Measurements on TiSi2 (Fddd) find a plasma energy of 4.2 eV (Drude fit to optical constants).
Q: What does GGA-PBEsol give for C54 TiSi2 (Fddd)?
A: The electronic DOS in a window of about ±0.2 eV centered on the Fermi energy is 0.367 states/eV per atom, the direction-averaged ω_p is 5.156 eV and the ρ_0λ averaged over transport directions is 12.12 10⁻¹⁶ Ω m².

Q: What does PBE0 give for CsLiZnS2 (I-4m2)?
A: The V/N is 23.3 Å³/atom.

Q: What does r2SCAN+SOC give for V2NbCN2 (Imm2)?
A: The V/N is 10.3 Å³/atom.

Task: estimate the GGA-PBEsol result for BaTiP2S8 (P-3).
Answer: V/N 21.1 Å³/atom

Q: What does r²SCAN give for Ca2SnGeSe4 (P2/m) (-2.25% biaxial strain parallel to (001), zero out-of-plane strain) (remark: doubtful)?
A: The mean electronic dielectric constant ε_∞ is 9.328 and the mean long-wavelength refractive index is 3.054.

Task: estimate the r²SCAN result for Y2Pt2Cu (Immm).
Answer: λ_e-ph 0.294 and electron mean free path (EMFP) at 300 K 8.237 nm

Q: What does HSE give for SrZn2P4 (I4/mmm) (remark: doubtful: it includes the strain energy of another functional's geometry)?
A: The formation energy from the elements is -0.26 eV atom⁻¹.

Q: What does GGA-PBEsol give for NaGdSe2 (R-3m) (biaxial ε_∥ = -2.4%, (0001) plane)?
A: The magnetic moment per atom is 1.75 μB/atom.

Task: estimate the PBEsol+D3(BJ) result for MgHg6Te7 (R3m) (remark: doubtful: it includes the strain energy of another functional's geometry).
Answer: formation energy from the elements -0.14 eV atom⁻¹

Experimentally, CoB (Pnma) has a resistivity of 76 μΩ cm (298 K).
Task: estimate the r²SCAN result for CoB (Cmcm).
Answer: electrical resistivity at 300 K 13.9 μΩ·cm

Q: What does GGA-PBEsol give for Mg2CdZn2Se5 (I-4m2) (remark: doubtful: two programs disagree under PBEsol)?
A: The extraordinary minus ordinary refractive index is -0.030.

Q: What does r2SCAN-L give for LaRhPb3 (I4mm)?
A: The formation energy from the elements is -0.37 eV atom⁻¹.

Q: What does r²SCAN give for In2PSb (R3m)?
A: The a-axis lattice constant is 4.402 Å, the length of lattice vector c is 21.68 Å, the ρ_calc is 5.234 g/cc, the average nearest-neighbor distance is 2.633 Å, the distance from antimony to the closest atom in its first coordination shell is 2.764 Å and the longest Sb–neighbour distance in the first coordination sphere is 2.831 Å.

Q: What does MACE-MPA-0 (machine-learned potential) give for Mg5S4Te (R3m)?
A: The V/N is 25.3 Å³/atom.

Task: estimate the r²SCAN result for GaP (P63/mmc).
Answer: electronic DOS in a window of about ±0.2 eV centered on the Fermi energy 0.331 states/eV per atom, mean Fermi speed 7.151 10⁵ m/s and energy relative to zinc blende 539.1 meV/atom

Q: What does HSE give for Hf2TiTaN (P4/mmm)?
A: The formation energy from the elements is -0.74 eV atom⁻¹.

Q: What does GGA-PBEsol give for Zr2NbVW2 (C2/m)?
A: The V/N is 17.9 Å³/atom.

Task: estimate the HSE result for AgZnGaSe3 (Cm) (remark: without LO-TO splitting).
Answer: ω_max(Γ) 269 1/cm

Task: estimate the r²SCAN result for ScHfTaO6 (P42nm) (+3% uniaxial strain along [100]).
Answer: lowest ω_opt(Γ) (< 0 if imaginary) 62.13 1/cm, mean electronic dielectric constant ε_∞ 4.665 and mean long-wavelength refractive index 2.160

Task: estimate the HSE result for KAsF4 (C2) (+1.5% biaxial strain parallel to (001), zero out-of-plane strain).
Answer: calculated electronic band gap 6.30 eV

Task: estimate the r²SCAN result for BeZn4Se2Te3 (Cm) (2 GPa).
Answer: calculated electronic band gap 1.81 eV

Q: What does r²SCAN give for CsRbAuBi (Ama2) (at the lattice parameters of CsKAuBi) (remark: without LO-TO splitting)?
A: The ω_max(Γ) is 149 1/cm.

Task: estimate the PET-OMat-S (machine-learned potential) result for Na2La4Ta2S11O (P1) (6 GPa).
Answer: V/N 20.8 Å³/atom

Task: estimate the r²SCAN result for AgMnInS3 (P1) (remark: doubtful).
Answer: directionally averaged hole effective mass (harmonic mean) 1.335 m₀